[TASK] Ga2Te5 (space group I4/m), Ag substituting for Ga, 1 in 8: theoretical widest gap in the density of states around E_F = 1.554 eV, theoretical energy gap between occupied and unoccupied states = 0.000 eV [experiment: Ga2Te5 (I4/m): smallest direct gap 1.36 eV (film, optical absorption corrected for scattering)]
[PET-OMat-S (machine-learned potential)] V8Pd (space group I4/mmm, tetragonal): compression modulus = 177 GPa
[HSE06] Sc4Zn (space group I4/mmm), Cd substituting for Zn, 1 in 5: mean density of states in a window of roughly ±0.4 eV centred on E_F = 1.036 states/eV per atom
[HISS] Al2SiTe (space group I-42d, tetragonal), (110)-oriented surface, 18.9 Å thick layer: theoretical band-gap energy = 1.4 eV
[PBEsol] Sc4Mo4B3C3 (space group P-1): heat of formation = -0.4 eV atom⁻¹
[r2SCAN+rVV10] MoVPtWSe8 (space group P2): optical reflectivity at a wavelength of 589 nm = 38.39 %, refractive index n (λ = 589 nm) = 3.354, 589 nm extinction coefficient = 1.679, refractive index n (λ = 193 nm) = 1.589, 193 nm extinction coefficient = 1.847
[PBEsol] calcium orthostannate (space group Pbam, orthorhombic): mean atomic volume = 13 Å³/atom [experiment: volume 13.02 Å³/atom (diffraction)]
[HSE06] Ca6Pt5Ag, (010)-oriented slab, ~7 Å thick ({110} of the parent cubic lattice): theoretical band-gap energy = 0.0 eV